{"formula": "rock salt neodymium monosulfide", "case": "uniaxial [001] strain of +2.4%", "xc": "PBE", "average volume per atom [Å3/atom]": 24.7, "expt.": "unstrained NdS (Fm-3m): volume 22.92 Å³/atom (diffraction)"}